First-principles data

Task: estimate the HSE06 result for monoclinic Cs₂K₇Ti₄HF₂₆ (Cm).
Answer: computed smallest direct band-gap energy E_g,dir 4.91 eV

Task: estimate the HSE06 result for GdBiO3 (P63/mmc).
Answer: computed smallest direct band-gap energy E_g,dir 3.11 eV
In experiments on GdBiO3 (fluorite-type cubic, Fm-3m), the band gap is 2.25 eV (powder, UV-Vis diffuse reflectance).

Task: estimate the HSE06 result for Y6O6Te2ClF (R3m).
Answer: computed smallest direct band-gap energy E_g,dir 1.29 eV and computed band gap with SOC 0.90 eV

Q: What does HSE06 give for YVO4 (P21/c)?
A: The computed smallest direct band-gap energy E_g,dir is 4.96 eV.
In the lab, YVO4 (I41/amd) shows an optical gap of 4.0 eV (absorption edge, approximate).

Task: estimate the r2SCAN result for Zn₂SiO₄ phase III (no spin).
Answer: computed smallest direct band-gap energy E_g,dir 3.37 eV
Measurements on Zn2SiO4 (willemite, R-3) find a band gap of 5.4 eV.

Q: What does r2SCANh give for monoclinic BiFeSiO₅ (Cc)?
A: The computed smallest direct band-gap energy E_g,dir is 2.97 eV, the ρ is 6.53 g cm⁻³ and the ΔE vs. competing phases is 57 meV per atom.

Q: What does r2SCAN+rVV10 give for triclinic PtHfTeSe₆ (P1)?
A: The computed smallest direct band-gap energy E_g,dir is 0.42 eV.

Task: estimate the HSE06 result for Na8CeZr3O12 (C2).
Answer: computed smallest direct band-gap energy E_g,dir 4.75 eV, ρ 4.24 g cm⁻³ and ΔE vs. competing phases 5 meV per atom